Computed values

tetragonal Ca2AuSn (#123) / r²SCAN / ħω_p 4.36 eV / rms band velocity at the Fermi level 6.74 ×10⁵ m/s / resistivity–mean free path product (ρλ) 19.4 ×10⁻¹⁶ Ω m² / lowest plasma frequency ωp 3.29 eV / maximum plasma energy ħω_p 5.95 eV / best-axis ρλ 12.1 ×10⁻¹⁶ Ω m²
ScRh4Sn2 (R-3m) / r²SCAN / Im ε_inter at ħω = 0.5 eV 53 / Im ε_inter at ħω = 0.75 eV 40 / Im ε_inter at ħω = 1 eV 37 / Im ε_inter at ħω = 1.25 eV 27 / Im ε_inter at ħω = 1.5 eV 24 / Im ε_inter at ħω = 2 eV 16
Ba2MnS4 (Pnma) / r2SCAN+rVV10 / barium 5p occupation number per atom 6.0 / DOS-weighted average of E − EF over occupied Ba 5p states -12.83 eV / manganese 3d occupation number per atom 5.4 / DOS-weighted average of E − EF over occupied Mn 3d states -3.37 eV / sulfur 3p occupation number per atom 5.0 / DOS-weighted average of E − EF over occupied S 3p states -2.74 eV
hexagonal Sc6RuTe2 (#189) / r²SCAN / DOS at the Fermi level 0.96 per eV per atom
Nb2ZnC (P63/mmc) / r²SCAN / reflectivity (450 nm) 45 % / reflectivity (550 nm) 47 % / reflectivity (633 nm) 54 % / reflectivity (650 nm) 54 %
tetragonal LiZn2GaSe4 (#121) / r2SCAN shifted to the HSE06 gap / long-wavelength refractive index 2.40 / ion-clamped dielectric constant 5.76 / RI at 589 nm 2.55 / optical birefringence (λ → ∞) 0.010 / birefringence at 589 nm 0.018 / E_onset (direct absorption, α = 1/μm) 2.82 eV
chalcopyrite ZGP (#122) / r²SCAN / K0 84 GPa [experiment: bulk modulus = 79 GPa (energy-dispersive x-ray diffraction in a diamond anvil cell)]
LaPd5Ga2 (Immm) / r²SCAN / unscreened intraband plasma energy 4.31 eV / minimum Drude plasma frequency over polarization directions 3.54 eV / lowest plasmon frequency 22.27 eV / localized surface plasmon resonance quality factor −ε1/ε2 at 633 nm 0.06 / solar absorptance αs (opaque) 40 % / visible light transmittance of a 10 nm film 20 %
tetragonal LaRhPdAl2 (#129) / r²SCAN / main component Vzz of the EFG tensor at La -0.32 ×10²¹ V/m² / electric field gradient asymmetry η at the lanthanum nucleus 0.00 / size of the La NMR quadrupolar coupling CQ 1.58 MHz / highest-frequency La NQR line 0.338 MHz / main component Vzz of the EFG tensor at Pd -1.51 ×10²¹ V/m² / electric field gradient asymmetry η at the palladium nucleus 0.00
Sc6GeS4 (Cmcm) / r²SCAN / colour parameter L* 70 / redness (a*) 12 / CIELAB b* 3 / metric chroma C*ab 12
triclinic C20H16F8I4O4 (#2) / r2SCAN+rVV10 / m*_DOS (electrons) 4.6 m_0 / effective conduction band density of states (300 K) 2.5e+20 per cm³ / energy separation between the two lowest conduction bands 0.01 eV / mh* 3.1 m_0 / m*_DOS,h 4.8 m_0 / effective density of states in the valence band at 300 K 2.7e+20 per cm³
Tl2Co3AcF12 (R-3) / r2SCAN+U / main component Vzz of the EFG tensor at Ac 22.6 ×10²¹ V/m² / electric field gradient asymmetry η at the actinium nucleus 0.00
orthorhombic Sr10Al4Si6O (#71) / r²SCAN / reflectivity (450 nm) 39 % / reflectivity (550 nm) 41 % / reflectivity (633 nm) 41 % / reflectivity (650 nm) 40 %
TaRhIrPt (Pmmm) / r²SCAN / modulus of rigidity 166 GPa / Young's modulus 422 GPa / Poisson ratio (ν) 0.27 / volumetric mass density 18.7 g/cm³ / bulk modulus (K) 309 GPa / AU 0.25
tetragonal Ba2SrCaRh (#123) / r²SCAN / minimum Ca–Rh interatomic distance 2.92 Å / minimum Ba–Rh interatomic distance 3.06 Å / minimum Ba–Sr interatomic distance 4.23 Å
La3PtIn (C2/m) / r²SCAN / minimum La–Pt interatomic distance 2.84 Å / nearest-neighbour In–In distance 3.03 Å